First-principles data

KAgF₂ (P6₃/mmc), +3% equibiaxial strain in (112̄0) by HSE06+BSE → exciton binding energy (lowest direct state) 1.765 eV
GaPSSe₃ (P1), constrained to the AlPSSe₃ lattice by HSE06+BSE → exciton binding energy (lowest direct state) 0.347 eV
tetragonal BaWO₄, at a pressure of 4.5 GPa by HSE06+BSE → exciton binding energy (lowest direct state) 1.872 eV, energy of the first bright exciton 4.800 eV, n at 589 nm including e–h interaction 1.976 [lab value: BaWO4 (I41/a) at ambient pressure: refractive index = 1.84]
MgZrSiO₅ (Cc) by HSE06+BSE → exciton binding energy (lowest direct state) 1.101 eV, energy of the first bright exciton 5.153 eV, n at 589 nm including e–h interaction 1.925
cubic SrF2 (Fm-3m) by HSE06+BSE → exciton binding energy (lowest direct state) 1.414 eV, energy of the first bright exciton 7.747 eV, n at 589 nm including e–h interaction 1.565 [lab value: refractive index = 1.44]
FrKF₂ (R3̄m), -2.4% equibiaxial strain in (0001) by HSE06+BSE → exciton binding energy (lowest direct state) 0.914 eV, energy of the first bright exciton 6.194 eV, n at 589 nm including e–h interaction 1.614
NaNCO (Cmcm) by G0W0+BSE → exciton binding energy (lowest direct state) 3.465 eV, n at 589 nm including e–h interaction 1.531
SiO2 (C2221), +3.6% shear strain between [100] and [010] by HSE06+BSE → exciton binding energy (lowest direct state) 1.291 eV, n at 589 nm including e–h interaction 1.542 [lab value: unstrained SiO2 (quartz): refractive index = 1.544 (at 589 nm, single tabulated index); unstrained SiO2 (α-quartz, P3121): exciton binding energy = 0.6 eV (single crystal, approximate, absorption edge minus first exciton peak)]